First-principles data

Formula	Symmetry	Case	Functional	Remark	Result	experimental value
monoclinic TiZrGe₂Si₂	P2	-	SCAN	-	mean density of states in a window of roughly ±0.4 eV centred on EF 0.350 states/eV per atom	-
orthorhombic Al₂FeLa₃O₉	Cmmm	-	PBEsol	-	mean density of states in a window of roughly ±0.4 eV centred on EF 0.213 states/eV per atom; spin polarisation of the electronic states near the Fermi level -77.79 %	-
trigonal Ti₄S₃SeTe₄	P3m1	-	r2SCAN	-	mean density of states in a window of roughly ±0.4 eV centred on EF 0.358 states/eV per atom	-
tetragonal CoKF₃	P4/mmm	at 4.5 GPa	r2SCAN	doubtful: the run may have ended in a false, metastable or unconverged electronic or spin state	mean density of states in a window of roughly ±0.4 eV centred on EF 0.678 states/eV per atom; largest local magnetic moment (spin contribution) 2.722 Bohr magnetons	CoKF3 (P4/mmm) at ambient pressure: ordered moment = 3.33 μB (powder, for Co, neutron diffraction)
tetragonal PtFe₂Ru	P4/mmm	+1.6% uniaxial strain along [110], other dimensions held	PBEsol	-	mean density of states in a window of roughly ±0.4 eV centred on EF 1.027 states/eV per atom; largest local magnetic moment (spin contribution) 2.583 Bohr magnetons; stress along the uniaxial loading direction (positive for tension) 6.053 GPa	-
Nb3MoS8	R3m	-	GFN1-xTB (tight binding)	-	mean density of states in a window of roughly ±0.4 eV centred on EF 0.721 states/eV per atom	-
Ti2C	Fd-3m	+3% biaxial strain in the (001) plane	r2SCAN	-	mean density of states in a window of roughly ±0.4 eV centred on EF 0.532 states/eV per atom; E_strain 12.92 meV/atom; mean in-plane stress (negative in compression) 5.141 GPa	-
tetragonal SnCoRu₂	P4₂/mmc	-	PBEsol	-	mean density of states in a window of roughly ±0.4 eV centred on EF 1.313 states/eV per atom; spin polarisation of the electronic states near the Fermi level -27.88 %; largest local magnetic moment (spin contribution) 1.976 Bohr magnetons; E − E(Fm3̄m ordering) 47.96 meV/atom	-
trigonal MoNbCSi	P3m1	P3m1 order with 57% unlike pairs	PBEsol	-	mean density of states in a window of roughly ±0.4 eV centred on EF 0.584 states/eV per atom; relative energy vs. the P3m1 ordering with 14% heteroatomic pairs -1.625 meV/atom	-
orthorhombic ReMoS₃Se	Pmm2	-1.6% biaxial strain in the (010) plane	rev-vdW-DF2	-	mean density of states in a window of roughly ±0.4 eV centred on EF 0.400 states/eV per atom; E_strain 5.565 meV/atom; mean in-plane stress (negative in compression) -3.091 GPa	-
Si6CGe5	P3m1	-1.5% biaxial strain in the (0001) plane	LDA	-	mean density of states in a window of roughly ±0.4 eV centred on EF 0.086 states/eV per atom	-
orthorhombic ZrNbTaHfO₈	Cmm2	+3% uniaxial strain along [100], other dimensions held	PBE	doubtful	mean density of states in a window of roughly ±0.4 eV centred on EF 0.513 states/eV per atom	-
cubic Cr₄GeS₈	F4̄3m	on the lattice of V4GeS8	PBE	doubtful	mean density of states in a window of roughly ±0.4 eV centred on EF 0.306 states/eV per atom; spin polarisation of the electronic states near the Fermi level 40.68 %	-
orthorhombic Fe₇NiB₄	Cmm2	-	vdW-DF-cx	-	mean density of states in a window of roughly ±0.4 eV centred on EF 0.810 states/eV per atom; spin polarisation of the electronic states near the Fermi level -10.80 %; largest local magnetic moment (spin contribution) 1.828 Bohr magnetons	-
monoclinic Ni₅Co₃Si₃Ge	Pm	+1.12% shear strain between [001] and [100]	TPSS	-	mean density of states in a window of roughly ±0.4 eV centred on EF 0.622 states/eV per atom	-
PtPdSi2	P21/m	-	LDA	-	mean density of states in a window of roughly ±0.4 eV centred on EF 0.260 states/eV per atom	-
tetragonal Al₆Ni₂PtRh₃	P4mm	-1.5% biaxial strain in the (001) plane	r²SCAN+rVV10	-	mean density of states in a window of roughly ±0.4 eV centred on EF 0.351 states/eV per atom; E_strain 2.341 meV/atom; mean in-plane stress (negative in compression) -2.070 GPa	-
orthorhombic Os₂TiHfAs₂	Amm2	+1% biaxial strain in the (100) plane	PBEsol	doubtful: the average over energy may be far from the value at the Fermi level itself, and can even change the other way	mean density of states in a window of roughly ±0.4 eV centred on EF 0.583 states/eV per atom	-
hexagonal Pd₈Ge₃Si	P6̄m2	-	LDA	-	mean density of states in a window of roughly ±0.4 eV centred on EF 0.471 states/eV per atom	-
monoclinic NbHfO₄	Pc	-	rSCAN	-	mean density of states in a window of roughly ±0.4 eV centred on EF 0.411 states/eV per atom	-
hexagonal ZnW₆SiSe₆	P6̄	+1.5% uniaxial strain along [0001]	GFN1-xTB (tight binding)	-	mean density of states in a window of roughly ±0.4 eV centred on EF 0.125 states/eV per atom; E_strain 4.084 meV/atom; stress along the uniaxial loading direction (positive for tension) 4.315 GPa	-
Pd7Al2Ga2	P-6m2	on the lattice of Ni7Al2Ga2	PBEsol	-	mean density of states in a window of roughly ±0.4 eV centred on EF 0.311 states/eV per atom	-
Pu2C3-type Y₂C₃	-	-1.5% uniaxial strain along [111]	LDA	-	mean density of states in a window of roughly ±0.4 eV centred on EF 0.338 states/eV per atom	-
cubic Cr₄NiMgO₈	F4̄3m	-	PBEsol	doubtful	mean density of states in a window of roughly ±0.4 eV centred on EF 0.358 states/eV per atom; spin polarisation of the electronic states near the Fermi level 97.81 %; largest local magnetic moment (spin contribution) 2.726 Bohr magnetons	-